Computed values

InGaSe2 (space group P-3m1) by PET-OMat-S+D3(BJ) (machine-learned potential) → elastic constant C44 8.73 GPa, Poisson's ratio (Hill average) 0.277
fcc iridium, substitutional Co dopant, 1 in every 27 substituted by PET-OMat-S (machine-learned potential) → substitution energy 0.1 eV
ordered Ge₀.₂₅Si₀.₇₅ (space group R3m), neutral Si antisite on the Ge site (site 1 of 2), 32 atoms/cell by GFN1-xTB (tight binding) → theoretical widest gap near the Fermi level 0.392 eV, theoretical gap between filled and empty levels 0.392 eV
strontium lanthanum iron oxide SrLaFe₂O₆ (space group R32), neutral La antisite on the Fe site, 40 atoms/cell by HSEsol → net spin moment of the cell 25 μB, largest spin moment on one atom 3.766 μB
In4AlGaP2As4 (space group P1) by DFT-PBEsol → density 5.021 g/cm³, mean distance to the nearest neighbour 2.457 Å, lattice constant a 7.176 Å, lattice constant b 7.190 Å, lattice constant c 7.198 Å, mean distance from Ga to its 4 nearest neighbours 2.442 Å
YSc4N5 (space group C2/m), (100) surface, 18.8 Å film by DFT-PBE → surface energy 2.8 J/m2
NbSe2 (space group P63/mmc), neutral Se vacancy (site 1 of 2), 36-atom cell by vdW-DF-C09 → density of states within about 0.4 eV of the Fermi level 0.606 states/eV per atom
Fe₂TeSO₈F₂ (space group C2) by DFT-PBE → largest spin moment on one atom 4.118 μB
VBrCl (space group Cm), Se substituting for Br, 1 in every 12 substituted by PBE0 → theoretical widest gap near the Fermi level 2.333 eV, theoretical gap between filled and empty levels 1.917 eV, net spin moment of the cell 1 μB, largest spin moment on one atom 2.467 μB
lanthanum manganese silicide LaMn₂Si₂ (space group I4/mmm) by BLYP → density of states within about 0.2 eV of the Fermi level 0.621 states/eV per atom, spin polarisation near the Fermi level -3.18 %, largest spin moment on one atom 1.754 μB; vs lab value: ordered moment = 2.74 μB (for Mn, 4.2 K, neutron powder diffraction)
anti-NiAs-type niobium nitride, (101̄0) facet, 5.1 Å thick film by DFT-PBE → work function 3.0 eV; vs lab value: NbN (phase not stated): work function = 3.92 eV
iridium germanide IrGe (space group Pnma), (010) facet, 3.6 Å thick film by DFT-r2SCAN → mean distance to the nearest neighbour 2.420 Å, distance between the film's outermost nuclei 2.420 Å, shortest distance between two atoms 2.420 Å
vanadium tin oxide VSnO₄ (space group Cmmm), (100) facet, 13.0 Å thick film by DFT-PBEsol → net magnetic moment 0.2 μB/atom
indium gallium aluminum oxide InGaAl₂O₆ (space group P3̄m1), (101̄0) facet, 5.5 Å thick film by HSE06@PBE → ionization energy 7.6 eV
cadmium zinc sulfide CdZn₂S₃ (space group P3m1) by DFT-PBEsol → lattice constant a 3.879 Å, lattice constant c 19.26 Å
PbGeBi₂Te₅ (space group P1) by DFT (LDA) (remark: doubtful: the gap is so narrow that the bands may be inverted) → hole mass (harmonic mean over directions) 0.195 m_e